tetragonal cobalt tantalate (CoTa2O6) (#136)
functional: HSE06
computed Eg (direct): 3.91 eV
observed: band gap 3.22 eV (trirutile, powder, UV-Vis diffuse reflectance)

thiospinel MnSc2S4
functional: r2SCAN
highest magnetic moment on any atom: 4.22 Bohr magnetons
net magnetization: 0.00 T
FM stabilisation energy against the most favourable competing order: -7 meV per magnetic atom
observed: ordered moment 5.27 μB (cubic spinel, single crystal, for Mn, 1.38 K, single-crystal neutron diffraction refinement)

rhombohedral Hf3 N4 Ti1 (#166)
functional: r2SCAN
bulk elastic modulus: 277 GPa

Bi3AsTe2 (C2/c)
functional: r2SCAN+rVV10, for the best-conducting or the mean polarisation
remark: above a zero of ε1 at 6.57 eV that is too damped to count
lowest plasmon energy for the most conductive or the average polarisation: 15.28 eV

orthorhombic yttrium scandate (YScO3) (#62)
functional: HSE06
computed Eg (direct): 6.37 eV
computed band gap in the presence of spin-orbit coupling: 6.37 eV
density: 4.95 g/cm3
energy above the convex hull of competing phases: 30 meV/atom
observed: density 4.931 g/cm³ (perovskite, from unit-cell volume); YScO3 (amorphous): band gap 6.0 eV (film)

cubic potassium perchlorate (#216)
functional: r2SCAN+rVV10
modulus of rigidity: 12 GPa
E: 30 GPa

alpha-Sr2VO4 (I4/mmm)
functional: r2SCAN
E_form: -3.0 eV atom⁻¹

BaSrNi2O6 (P-6m2), gap: own
functional: r2SCAN, with independent particles
thickness for OD 3 at 193 nm: 112 nm
real part of the film's complex refractive index at 193 nm: 1.55
film k at 193 nm: 0.96